We ran RPBE//rev-vdW-DF2 on a (0001)-oriented surface of Ni2Al3 (space group P-3m1) (outer planes as cut: Al/Ni/Al/Ni at depths of 0.0/1.0/1.7/2.4 Å, axes: 4.0 × 4.0 × 4.9 Å) (remark: not checked against measurements) and found that its vacuum work function is 4.19 eV.

We ran DFT (PBEsol) on the (221) surface of Rh (space group Fm-3m) (unreconstructed, vicinal to (111)) (remark: not checked against measurements) and found that its vacuum work function is 4.94 eV. Experimentally, Rh (Fm-3m) has a work function of 4.98 eV (thermionic emission).

When Al(111) surface alloy with 25 at.% Co in the outermost layer is calculated with RPBE (remark: the clean slab's structure differs between functionals; the added element's arrangement is assumed), the vacuum work function is 3.90 eV.

We ran DFT (PBEsol) on Cu(111) with Zr in a quarter of its top layer (remark: the added element's arrangement is assumed) and found that its vacuum work function is 3.50 eV.

When bare tetragonal W2N(001), of the β-Mo2N type is calculated with r2SCAN on r2SCAN+rVV10 geometries (remark: the surface is metastable, as it has a lower form), the vacuum work function is 3.78 eV.

We ran RPBE//rev-vdW-DF2 on a (201)-oriented surface of IrSi (space group Pnma) (outer planes as cut: IrSi/IrSi/Ir/Si at depths of 0.0/1.0/1.2/1.6 Å, axes: 5.6 × 3.3 × 6.3 Å) (remark: not checked against measurements) and found that its vacuum work function is 4.79 eV. Experimentally, IrSi (Pnma) has a work function of 5.08 eV (photoemission in UHV).

We ran rev-vdW-DF2 on a (011)-oriented surface of ZrSi2 (space group Cmcm) (outer planes as cut: Zr/Si2/Zr/Si at depths of 0.0/0.5/1.0/1.2 Å, axes: 3.7 × 14.8 × 3.7 Å) (remark: not checked against measurements) and found that its vacuum work function is 4.03 eV. Experimentally, ZrSi2 (Cmcm) has a work function of 3.95 eV.

When the (011) surface of HfSi (space group Pnma) (outer planes as cut: Hf2/Hf2/Si2/Si2 at depths of 0.0/0.8/1.6/2.2 Å, axes: 6.9 × 3.8 × 5.2 Å) is calculated with optB88-vdW//rev-vdW-DF2 (remark: not checked against measurements), the vacuum work function is 4.15 eV.